PBEsol predicts that Si2CGe (Cm) (biaxial ε∥ = -2%, (010) plane) has a theoretical band gap of 0.0 eV. GFN1-xTB (tight binding) gives NbMoS3 (P21/m) ([001]–[010] shear strain: +2.25%) a theoretical band gap of 0.0 eV. PBEsol predicts that CaMnSi (P4/nmm) has a theoretical band gap of 0.0 eV. PBEsol predicts that BAl2AsSb2 (Cm) has a theoretical band gap of 0.3 eV. PBEsol predicts that Be5Hf (P6/mmm) has a theoretical band gap of 0.0 eV. HSE03 gives PtSe (P63/mmc) a theoretical band gap of 0.0 eV. LAK gives BiPTa2O4Se4 (Cm) a theoretical band gap of 2.0 eV. PBEsol gives Pb2HfZrO6 (I4mm) (+2% equibiaxial strain in (110), other strain components zero) a theoretical band gap of 2.1 eV. PBE0 predicts that Ba2SrTi3O9 (Amm2) (uniaxial strain ∥ [100]: -2.25%) has a theoretical band gap of 4.4 eV. r²SCAN0 predicts that InAlAsBi (Pmm2) has a theoretical band gap of 0.4 eV. HSE06@PBE predicts that anatase HfO2 (I41/amd) (+3.6% shear strain between [110] and [001]) has a theoretical band gap of 6.3 eV. Measurements on unstrained HfO2 (phase not stated) find a band gap of 5.8 eV (approximate). PBE gives Bi2O2Se (bismuth oxyselenide) (I4/mmm) a theoretical band gap of 0.5 eV. PBE+D3(BJ) gives 1T-HfS2 (P-3m1) (+1.12% shear strain between [1-100] and [11-20]) a theoretical band gap of 0.8 eV. Experimentally, unstrained HfS2 (P-3m1) has a band gap of 1.96 eV (indirect). GW (G₀W₀@PBE) predicts that GeSi5 (P3m1) has a theoretical band gap of 1.1 eV. PBE+D3(BJ) predicts that WSSe (P-6m2) (+2% equibiaxial strain in (0001), other strain components zero) has a theoretical band gap of 0.5 eV. In experiments on WSSe (P3m1), the optical gap is 1.84 eV (film, 1 layer, photoluminescence band centre). PBEsol predicts that TaV3N4 (Pmm2) (lattice fixed to that of TaNb3N4) has a theoretical band gap of 0.0 eV. HSE06@PBE predicts that Mg2Zn2S2SeTe (P1) has a theoretical band gap of 2.3 eV. PBE0@PBE predicts that ZnGeO2 (P4mm) (lattice fixed to that of SnGeO2) has a theoretical band gap of 2.9 eV. PBEsol gives ZnSc2O4 (Fd-3m) a theoretical band gap of 2.9 eV. HSE06@PBE predicts that W3MoSe6Te2 (Pmm2) (uniaxial strain ∥ [001]: -1%) has a theoretical band gap of 1.2 eV. HSE06@PBE predicts that Cs2SrPbCl6 (P4/mmm) has a theoretical band gap of 3.5 eV. PBEsol gives TaW2N3 (I4/mmm) a theoretical band gap of 0.0 eV. RPBE gives Pb3Bi2 (P-3m1) a theoretical band gap of 0.0 eV. HSE06@PBE gives rock-salt SrTe (Fm-3m) (+1.5% biaxial strain in the (001) plane) a theoretical band gap of 2.5 eV. In the lab, unstrained SrTe (Fm-3m) shows a smallest direct gap of 3.6 eV (optical spectroscopy). r2SCAN predicts that Mo2S3Te (P-3m1) (P3m1-type order, 5% pairs of dissimilar atoms) has a theoretical band gap of 0.3 eV. PBEsol gives GeBiInTe4 (I-4m2) (at 2 GPa) a theoretical band gap of 0.0 eV. HSE06@PBE predicts that β-GaS (P63/mmc) has a theoretical band gap of 2.3 eV. As measured, GaS (P63/mmc) has a band gap of 2.5 eV. HSE06 predicts that Sc3Al5N8 (Pm) has a theoretical band gap of 4.6 eV. PBEsol gives BaSrZr2O6 (P4/mmm) (+3.6% equibiaxial strain in (001), other strain components zero) a theoretical band gap of 3.0 eV. HSE06@PBE gives Al3Se2S (Cm) a theoretical band gap of 1.9 eV. optB88-vdW predicts that pyrite-type palladium diselenide has a theoretical band gap of 0.0 eV. Experiment gives PdSe2 (Pbca) a band gap of 0.4 eV (powder, resistivity). rVV10 predicts that GeSi2N4 (Cc) (biaxial ε∥ = +1%, (010) plane) has a theoretical band gap of 2.9 eV.